{"formula": "monoclinic WHfO₅", "sg": "Pm, #6", "case": "shear strain of +1.2% between the [010] and [001] directions", "xc": "AM05", "hole mass (harmonic mean over directions) [m_e]": 1.996, "energy relative to the unstrained cell [meV/atom]": 0.239, "shear stress [GPa]": 0.507}
{"formula": "monoclinic ordered W₀.₂₅Mo₀.₇₅S₀.₂₅Te₁.₇₅", "sg": "Pm, #6", "case": "shear strain of +6.75% between the [010] and [001] directions", "xc": "rev-vdW-DF2", "calculated band gap [eV]": 0.00}
{"formula": "tetragonal V₂O₅", "sg": "I4/mmm, #139", "case": "at p = 12 GPa", "xc": "PBE+D2", "density of states within about 0.2 eV of the Fermi level [states/eV per atom]": 0.263}
{"formula": "Hf3Zr2N5", "sg": "C2/m", "case": "-1.6% uniaxial strain along [001]", "xc": "GGA-PBE", "lattice constant a [Å]": 10.09, "lattice constant b [Å]": 4.570, "lattice constant c [Å]": 7.087, "density [g/cm³]": 11.14, "mean distance to the nearest neighbour [Å]": 2.242, "shortest distance from Hf to its first shell of neighbours [Å]": 2.223}
{"formula": "hexagonal PbPtMg₂", "sg": "P6₃/mmc, #194", "xc": "TPSS", "density of states within about 0.2 eV of the Fermi level [states/eV per atom]": 0.198}
{"formula": "SrVBi2", "sg": "I4/mmm", "case": "-1.5% biaxial strain in the (001) plane, other dimensions held", "xc": "GGA-PBEsol", "mean distance to the nearest neighbour [Å]": 3.046, "shortest distance from Bi to its first shell of neighbours [Å]": 2.799, "longest distance from Bi to its first shell of neighbours [Å]": 3.455}
{"formula": "tetragonal ordered PbS₀.₅Se₀.₅", "sg": "P4/mmm, #123", "xc": "SCAN", "volume [Å³ per atom]": 27.8}
{"formula": "Li2TeO3", "sg": "Cc", "case": "+1% biaxial strain in the (100) plane, other dimensions held", "xc": "LDA", "remark": "doubtful", "hole mass (harmonic mean over directions) [m_e]": 2.294}
{"formula": "pyrochlore Zr₂Lu₂O₇", "xc": "GGA-PBE", "lowest optical phonon at the zone centre (negative if imaginary) [cm⁻¹]": -31.29}
{"formula": "orthorhombic ordered Mg₀.₂₅Cd₀.₂₅Zn₀.₅O", "sg": "Amm2, #38", "case": "-1.2% (001) biaxial strain", "xc": "PBEsol+D3(BJ)", "hole mass (harmonic mean over directions) [m_e]": 0.459}
{"formula": "cubic MoC", "sg": "Fm-3m", "case": "on the lattice of NbC", "xc": "r²SCAN", "calculated band gap [eV]": 0.00, "experimental value": "unstrained MoC (NaCl type, Fm-3m): band gap 0 eV (a metal, no gap)"}
{"formula": "tetragonal SnAs₂Te₄", "sg": "I4̄m2, #119", "case": "in the SnSb₂Te₄ lattice", "xc": "LDA", "density of states within about 0.2 eV of the Fermi level [states/eV per atom]": 0.764}
{"formula": "tetragonal ordered Hf₀.₅Ti₀.₅S₂", "sg": "P4̄m2, #115", "xc": "GGA-PBE", "remark": "doubtful: the gap is so narrow that the bands may be inverted", "mean electron mass [electron masses]": 0.12}
{"formula": "orthorhombic SrCsBr₃", "sg": "Pnma, #62", "xc": "GGA-PBE", "mean electron mass [electron masses]": 0.36}
{"formula": "hexagonal SiO₂", "sg": "P6₂22, #180", "xc": "vdW-DF2", "volume [Å³ per atom]": 14.4, "experimental value": "volume 13.23 Å³/atom (diffraction)"}
{"formula": "1T-PdSe2", "sg": "P-3m1", "xc": "rev-vdW-DF2", "volume [Å³ per atom]": 19.9, "experimental value": "PdSe2 (Pbca): volume 21.20 Å³/atom (diffraction)"}
{"formula": "monoclinic Pt₃TaSe₈", "sg": "P2/m, #10", "xc": "PBE+D3(BJ)", "lattice constant a [Å]": 5.413, "lattice constant b [Å]": 3.691, "lattice constant c [Å]": 12.67, "density [g/cm³]": 9.174, "mean distance to the nearest neighbour [Å]": 2.536, "β of the conventional cell [°]": 90.52}
{"formula": "cubic SnWNi₂", "sg": "Fm3̄m, #225", "case": "in the Ni₂MnSn lattice", "xc": "LDA", "net moment [μB per atom]": 0.00}
{"formula": "wurtzite MgTe", "case": "-1.5% (0001) biaxial strain", "xc": "LDA", "volume [Å³ per atom]": 32.4, "experimental value": "unstrained MgTe (P63mc): volume 32.42 Å³/atom (diffraction)"}
{"formula": "Bi4GeTe7", "sg": "P-3m1", "xc": "r2SCAN+rVV10", "energy of formation [eV per atom]": -0.22, "experimental value": "formation enthalpy -191 kJ/mol (quantitative DTA)"}
{"formula": "NbN", "sg": "Fm-3m", "xc": "vdW-DF-cx", "volume [Å³ per atom]": 10.7, "experimental value": "volume 10.47 Å³/atom (diffraction)"}
{"formula": "orthorhombic ordered Sn₀.₅Si₀.₅O₂", "sg": "Cmmm, #65", "xc": "GGA-PBEsol", "lowest optical phonon at the zone centre (negative if imaginary) [cm⁻¹]": 135.0, "mean electronic relative permittivity": 4.080}
{"formula": "rhombohedral SnFe₃Si", "sg": "R3m, #160", "case": "-1% (0001) biaxial strain", "xc": "PET-OMat-S (machine-learned potential)", "energy relative to the unstrained cell [meV/atom]": 2.796, "mean in-plane stress, positive in tension [GPa]": -3.205}
{"formula": "rhombohedral TiSiC₂", "sg": "R3m, #160", "case": "[0001] axis strained uniaxially by +0.8%", "xc": "GGA-PBE", "mean electron mass [electron masses]": 0.78}
{"formula": "monoclinic AlBN₂", "sg": "C2/m, #12", "case": "at p = 1.5 GPa", "xc": "r2SCAN+rVV10", "calculated smallest direct gap [eV]": 3.567}
{"formula": "natroxalate (NaCO₂)", "case": "[010] axis strained uniaxially by +0.5%", "xc": "WC", "volume [Å³ per atom]": 11.9, "experimental value": "unstrained NaCO2 (P21/c): volume 11.71 Å³/atom (140 K, diffraction)"}
{"formula": "InGaPSb", "sg": "P3m1", "case": "+1.6% biaxial strain in the (0001) plane", "xc": "PET-OMAD-S (machine-learned potential)", "energy relative to the unstrained cell [meV/atom]": 3.889, "mean in-plane stress, positive in tension [GPa]": 1.410}
{"formula": "trigonal ZnMg₅O₆", "sg": "P31m, #157", "case": "at p = 20 GPa", "xc": "GGA-PBE", "calculated band gap [eV]": 2.64}
{"formula": "monoclinic ordered Cd₀.₆Hg₀.₂Mg₀.₁Zn₀.₁Te", "sg": "Pm, #6", "case": "+2% (001) biaxial strain", "xc": "GGA-PBE", "remark": "doubtful: the gap is so narrow that the bands may be inverted", "mean electron mass [electron masses]": 0.03}
{"formula": "VTe2", "case": "sheet", "xc": "GGA-PBE", "lattice constant a [Å]": 3.600, "mean distance to the nearest neighbour [Å]": 2.706, "height between the outermost atoms [Å]": 3.465}
{"formula": "orthorhombic Ni₃RuSi₈", "sg": "Cmmm, #65", "case": "-1% (001) biaxial strain", "xc": "GGA-PBEsol", "longest distance from Ru to its first shell of neighbours [Å]": 2.383, "strain normal to the (001) plane [%]": 0.965}
{"formula": "orthorhombic ordered Ba₀.₅Sr₀.₅ZrO₃", "sg": "Imm2, #44", "xc": "rigid-ion Morse (force field)", "lowest optical phonon at the zone centre (negative if imaginary) [cm⁻¹]": 14.17}